PbLiSi (P6$_3$/mmc, No. 194), keeping the LiPbGe lattice / r²SCAN (remark: without LO-TO splitting) / highest optical phonon frequency at Γ 284 cm⁻¹
GaAs, -3% biaxial strain parallel to (001) / GGA-PBE (remark: without LO-TO splitting) / highest optical phonon frequency at Γ 269 cm⁻¹; vs observed: unstrained GaAs (F-43m): highest zone-centre phonon 268.2 cm⁻¹ (far-infrared ellipsometry)
PtTiS$_4$ (P2/m, No. 10) / PET-MAD-S 1.6+D3(BJ) (machine-learned potential) (remark: without LO-TO splitting) / highest optical phonon frequency at Γ 360 cm⁻¹
L10 CuNi, -1.6% biaxial strain parallel to (001) / DFT-LDA (remark: without LO-TO splitting) / highest optical phonon frequency at Γ 300 cm⁻¹
ZrHfSi$_2$O$_8$ (C222, No. 21), +1% strain along the [100] axis, no transverse cell relaxation / GGA-PBE (remark: without LO-TO splitting) / highest optical phonon frequency at Γ 853 cm⁻¹; vs observed: unstrained ZrHfSi2O8 (alloy, I41/amd): highest zone-centre phonon 1014 cm⁻¹ (Raman spectroscopy)
cubic perovskite TiMgO$_3$ / GGA-PBE (remark: without LO-TO splitting) / highest optical phonon frequency at Γ 615 cm⁻¹; vs observed: TiMgO3 (R-3): highest zone-centre phonon 714 cm⁻¹ (powder, 293 K, Raman spectroscopy)
HfZr3O8 (R-3m) / MACE-MPA-0+D3(BJ) (machine-learned potential) (remark: without LO-TO splitting) / highest optical phonon frequency at Γ 660 cm⁻¹
Al$_2$TiYO$_6$ (I$\bar{4}$2m, No. 121) / SevenNet-l3i5 (machine-learned potential) (remark: without LO-TO splitting) / highest optical phonon frequency at Γ 787 cm⁻¹